Simulation summary

Compound  Space group  System  Theory  Computed direct band gap [eV]  experiment
magnesium zinc oxide (MgZnO2)  P3m1  under uniaxial strain of -1.5% in the [1-100] direction, other dimensions fixed  revPBE  1.835  MgZnO2 (alloy, P63mc): band gap 4.5 eV (film)